Calculated properties

According to PBEsol, Co5Ba2Ge4 (C2/m) has a volume per atom of 18.3 A^3/atom.
According to r2SCAN, Sn2PbCaO6 (P4/mmm) has a volume per atom of 13.3 A^3/atom.
At the SevenNet-l3i5 (machine-learned potential) level, NiEuGe3 (I4mm) shows a volume per atom of 18.9 A^3/atom.
Experimentally, MgHN (P6/m) has a volume of 11.87 Å³/atom (300 K, diffraction). At the PET-OMat-S+D3(BJ) (machine-learned potential) level, MgHN (Ama2) shows a volume per atom of 9.4 A^3/atom.
According to HSE06, CdMgSSe (P3m1) has a volume per atom of 25.9 A^3/atom.
At the HSE06 level, SrRh5P2 (Immm) shows a volume per atom of 15.7 A^3/atom.
At the r²SCAN+rVV10 level, Bi3SbGa2Te9 (Cm) shows a volume per atom of 33.4 A^3/atom.
According to EAM (force field), Al2Cu3Co2 (R3m) has a volume per atom of 12.9 A^3/atom.
According to PBEsol, CdLiCs2F6 (Fm-3m) has a volume per atom of 16.1 A^3/atom.
As measured, MgCs2Cl4 (Pnma) has a volume of 34.72 Å³/atom (diffraction). At the PBEsol level, MgCs2Cl4 (I4/mmm) shows a volume per atom of 30.4 A^3/atom.
At the Stillinger-Weber (force field) level, Zn6Te5S (P31m) shows a volume per atom of 26.8 A^3/atom.
According to r2SCAN, LaMg5Ba4 (P4/mmm) has a volume per atom of 39.6 A^3/atom.
At the MACE-MPA-0 (machine-learned potential) level, Ir2Ru2La2As3P (C2) (remark: doubtful: it relaxed to a cell whose proportions differ from the given one's by over 8%) shows a volume per atom of 18.6 A^3/atom.
At the PBEsol level, SiSn (C2) shows a volume per atom of 26.4 A^3/atom.
At the HISS level, Ta3Se12I (P4/mnc) shows a volume per atom of 28.4 A^3/atom.
According to r2SCAN, NiCo2Y3 (P4/mmm) has a volume per atom of 19.3 A^3/atom.
At the PET-OMAD-S (machine-learned potential) level, Sn2Pb2SeTe3 (Cmmm) shows a volume per atom of 31.1 A^3/atom.
At the r2SCAN level, Co4HfGe6 (I-42m) shows a volume per atom of 14.6 A^3/atom.
According to EAM (force field), Au5Pd6Fe (Cmmm) has a volume per atom of 15.4 A^3/atom.
According to PBEsol, Y8FeSb3Te3Se (R-3m) has a volume per atom of 27.3 A^3/atom.
At the PBEsol level, Ir2Fe (P-3m1) shows a volume per atom of 13.2 A^3/atom.
According to MACE-MPA-0 (machine-learned potential), ZnRu5Nb4 (P4/mmm) has a volume per atom of 15.7 A^3/atom.
At the r2SCAN level, InCuAgAu (P3m1) shows a volume per atom of 17.5 A^3/atom.
According to PBEsol, AlPt6Y2 (C2/m) has a volume per atom of 17.6 A^3/atom.